CoFeAl4 (space group P4/mmm) | r²SCAN | net magnetization 0.17 μ_B/atom
MoIrCo2 (space group Ama2) | PBEsol | net magnetization 0.19 μ_B/atom
Fe2PtNi3 (space group P4/mmm) | LDA | net magnetization 1.19 μ_B/atom
TiAg (space group Pmma) | LDA (VWN) (remark: doubtful: the result may owe much to the strain of another method's geometry) | net magnetization 0.30 μ_B/atom
FeCoNiPt (space group Pm), 2/2 superlattice | SCAN | net magnetization 1.48 μ_B/atom; vs expt.: FeCoNiPt (alloy, Fm-3m): saturation moment per atom 1.452 μB (50 K, isothermal magnetization)
Cu2AlFeS4 (space group I-4) | HSE06 | net magnetization 0.62 μ_B/atom
Cs2MnCdBr6 (space group P-3m1), 1/1 superlattice | PBEsol | net magnetization 0.50 μ_B/atom
TiVMo2Se4Te4 (space group P3m1), 2 + 2 superlattice | rev-vdW-DF2 | net magnetization 0.07 μ_B/atom
CoFe3PdNi (space group Pm) | PBEsol | net magnetization 1.74 μ_B/atom
Co3Ga (space group I4/mmm) | PBEsol+SOC | net magnetization 0.92 μ_B/atom
LaCeCu2Si2 (space group P-6m2), 2 + 2 superlattice | PBEsol | net magnetization 0.13 μ_B/atom
Ti2Fe2Ni2GaAl (space group P-4m2) | r²SCAN | net magnetization 0.25 μ_B/atom
MnFeNi4Ga2 (space group P4/mmm) | r²SCAN | net magnetization 1.11 μ_B/atom
Mn2FeIr2CoAl2 (space group P-4m2) | HSE06 | net magnetization 1.50 μ_B/atom
FeRuAl2 (space group P4/mmm) | PBEsol | net magnetization 0.33 μ_B/atom
Mn2FeNi (space group Cmmm) | r²SCAN | net magnetization 2.15 μ_B/atom
Ru2Co2Cu2AlGa (space group P4mm), 1/1 superlattice | LDA | net magnetization 0.38 μ_B/atom
LaPrS2Cl2 (space group P4mm), 1/1 superlattice | PBEsol | net magnetization 0.33 μ_B/atom
MnNi5 (space group Amm2) | LDA | net magnetization 0.94 μ_B/atom
Co4Ni4N (space group Pmm2), 2/2 superlattice | r²SCAN | net magnetization 1.02 μ_B/atom
FeRhPt (space group I4mm) | PBEsol (remark: not the ground state) | net magnetization 0.97 μ_B/atom
DyH3 (space group P63/mmc) | LDA+U+SOC | net magnetization 1.22 μ_B/atom
Cr2Ru3Rh3Zn4 (space group Pmmm), 1 + 1 superlattice | SCAN+rVV10 | net magnetization 0.36 μ_B/atom
TbYCuInC (space group Pmm2), 2 + 2 superlattice | HSE12s | net magnetization 1.26 μ_B/atom
Gd2VAsO8 (space group Pmma), 2/2 superlattice | r²SCAN | net magnetization 1.17 μ_B/atom
Pt2Pd2Fe3Co3 (space group Pmn21), 2/2 superlattice | HSE12 | net magnetization 1.72 μ_B/atom
VFe2NiPt (space group P2/m), 1/1 superlattice | vdW-DF2 (remark: doubtful) | net magnetization 0.75 μ_B/atom
GdNiSn (space group P63/mmc) | PBEsol | net magnetization 2.35 μ_B/atom
ordered Fe3Al0.5Ga0.5 (space group P4/mmm), 1/1 superlattice | HSE06 (remark: doubtful: the cells may be in different spin or electronic states, so their differences needn't come from the stated change) | net magnetization 2.02 μ_B/atom
Y2Co3Ru3Ni4 (space group P6/mmm), 2 + 2 superlattice | PBEsol | net magnetization 0.40 μ_B/atom
Fe3Pt4Ni (space group I4/mmm) | HSE06 (remark: doubtful: the cells may be in different spin or electronic states, so their differences needn't come from the stated change) | net magnetization 1.60 μ_B/atom
Sr2FeRuO6 (space group Fm-3m) | r²SCAN | net magnetization 0.80 μ_B/atom